Calculated properties

Calculations on hexagonal cadmium sulfide ([0001]–[1$\bar{1}$00] shear strain: +2.25%) with r2SCAN meta-GGA (remark: without LO-TO splitting) yield a top optical phonon of 296 cm⁻¹. When CdS (F-43m) is measured, the highest zone-centre phonon is 246 cm⁻¹ (film, 4.1 nm, 100 K, in situ resonant Raman). Calculations on hexagonal C$_{2}$N$_{4}$NbZr$_{5}$ (No. 187) with DFT-LDA (remark: doubtful: it includes the strain energy of another functional's geometry) yield an energy of formation of -1.57 eV per atom. With DFT (PBEsol), we obtain for Nb4Cu (Fmmm) a density of states within about 0.2 eV of the Fermi level of 0.892 states/eV per atom, a shear modulus (Hill average) of 51.64 GPa, a Young's modulus (Hill average) of 141.3 GPa, a Poisson's ratio (Hill average) of 0.368, a longitudinal speed of sound in a polycrystal of 5.294 km/s and a transverse speed of sound in a polycrystal of 2.419 km/s. With HSE06+D3, we obtain for triclinic BrClN (No. 2) ((100) in-plane biaxial strain of +1.6%) a calculated band gap of 3.23 eV. Calculations on InSn (P4/mmm) with HSE06 hybrid DFT (remark: without LO-TO splitting) yield a top optical phonon of 79 cm⁻¹. With DFT-LDA, we obtain for Zr5Sn3O16 (P1) a mean electron mass of 0.56 electron masses. With HSE06 hybrid DFT, we obtain for tetragonal Cl$_{4}$FeLi (No. 82) (remark: doubtful: it relaxed to a cell whose proportions differ from the given one's by over 8%) a calculated band gap of 3.73 eV. With DFT (PBEsol), we obtain for rhombohedral Al$_{2}$B$_{2}$BaO$_{7}$ (No. 155) a mean electronic relative permittivity of 2.541, a long-wavelength refractive index (mean over directions) of 1.594 and a birefringence (extraordinary less ordinary index) of -0.086. As measured, it has an electronic permittivity of 2.46 (in the basal plane, square of the refractive index at the longest measured wavelength). With HSE06 hybrid DFT, we obtain for K2Li2PtO4 (C2/m) a lattice constant a of 11.79 Å, a lattice constant b of 3.234 Å, a lattice constant c of 6.006 Å, a density of 5.382 g/cm³, a mean distance to the nearest neighbour of 2.065 Å and a β of the conventional cell of 109.0 °. With AM05, we obtain for Hf2PbGeO8 (Cmm2) a calculated smallest direct gap of 1.282 eV. Calculations on hexagonal AlSb (aluminum antimonide) (No. 194) ((0001) in-plane biaxial strain of +2%) with HSEsol yield a lowest optical phonon at the zone centre (negative if imaginary) of 112.4 cm⁻¹. With rVV10, we obtain for monoclinic Cd$_{3}$S$_{2}$Se (No. 5) a lattice constant a of 7.152 Å, a lattice constant b of 4.078 Å, a lattice constant c of 9.755 Å, a density of 5.606 g/cm³, a mean distance to the nearest neighbour of 2.574 Å and a mean distance from Cd to its 2 nearest neighbours of 2.593 Å. Calculations on Ga4PAsSb2 (Pmm2) (+0.75% uniaxial strain along [010]) with HSE06 hybrid DFT yield a calculated smallest direct gap of 0.663 eV, an energy relative to the unstrained cell of 0.468 meV/atom and a uniaxial stress, positive in tension of 0.797 GPa. Calculations on cubic KNa$_{2}$P (No. 225) with DFT-LDA yield a calculated band gap of 1.13 eV. With HSE06 hybrid DFT, we obtain for monoclinic AgAlMnTe$_{3}$ (No. 8) (remark: not the ground state) a lowest optical phonon at the zone centre (negative if imaginary) of 35.01 cm⁻¹. Calculations on rhombohedral Al$_{2}$MgSe$_{4}$ (No. 166) with rev-vdW-DF2 yield a density of 3.844 g/cm³, a mean distance to the nearest neighbour of 2.412 Å, a lattice constant a of 3.900 Å, a lattice constant c of 38.78 Å and a mean distance from the Se site to its first shell of neighbours of 2.448 Å. Calculations on orthorhombic Al$_{2}$As$_{3}$In$_{2}$P (No. 25) with MACE-MPA-0 (machine-learned potential) yield an energy of formation of -0.36 eV per atom. With r2SCAN meta-GGA, we obtain for rhombohedral Ag$_{2}$Ni$_{3}$Sn$_{2}$ (No. 166) a volume of 15.7 Å³ per atom. With r2SCAN meta-GGA, we obtain for cubic Ni$_{3}$PdZn$_{8}$ (No. 221) (remark: without LO-TO splitting) a top optical phonon of 237 cm⁻¹. With PET-OMat-S (machine-learned potential), we obtain for monoclinic Mg$_{3}$PbSSe$_{2}$Te (No. 8) an energy of formation of -0.95 eV per atom. Calculations on monoclinic Ge$_{4}$OS$_{7}$ (No. 8) with r²SCAN+rVV10 (remark: doubtful: the cell and its end members may not have kept one structure) yield an energy of mixing from GeS2 and GeO2 in the P63mc structure of 79.82 meV/atom. Calculations on tetragonal AlBGaLaMn$_{2}$ (No. 99) with r2SCAN meta-GGA yield a net moment of 0.78 μB per atom. With HSE06 hybrid DFT, we obtain for monoclinic AlB$_{2}$GaN$_{4}$ (No. 6) ((010) in-plane biaxial strain of +1.5%) a calculated band gap of 5.00 eV. With HSE06+D3, we obtain for SiSSe (Ima2) (-1% biaxial strain in the (010) plane) a lowest optical phonon at the zone centre (negative if imaginary) of 52.88 cm⁻¹. Calculations on trigonal NbS$_{8}$Sn$_{3}$ (No. 164) with mBEEF yield a density of states within about 0.4 eV of the Fermi level of 0.289 states/eV per atom. With PBEsol+DMFT, we obtain for tetragonal Pt$_{3}$V$_{5}$ (No. 115) a largest lasting moment of a d shell in the paramagnet of 0.459 μB, a largest instantaneous moment of a d shell of 1.938 μB and a mass enhancement of the quasiparticles of 1.410. Calculations on Re1 S3 Te1 W1 (P3m1) with rMS-RPBEl (remark: doubtful: it includes the strain energy of another functional's geometry) yield an energy of formation of -0.30 eV per atom. With rVV10, we obtain for triclinic PdPtS$_{8}$Sn$_{2}$ (No. 2) (+3.6% equibiaxial strain in (100), other strain components zero) an energy relative to the unstrained cell of 28.28 meV/atom and a mean in-plane stress, positive in tension of 5.438 GPa. With MACE-MPA-0 (machine-learned potential), we obtain for La3P2Se (Immm) a bulk modulus of 72 GPa. With AM05, we obtain for Mg3Au2Ag3 (P-62m) a density of states within about 0.2 eV of the Fermi level of 0.293 states/eV per atom. With MACE-MPA-0 (machine-learned potential), we obtain for cubic Na$_{3}$N (sodium nitride) (No. 221) an energy of formation of 0.19 eV per atom. Calculations on Au2P2Se3S (P1) with r²SCAN+D3(BJ) yield a volume of 23.1 Å³ per atom.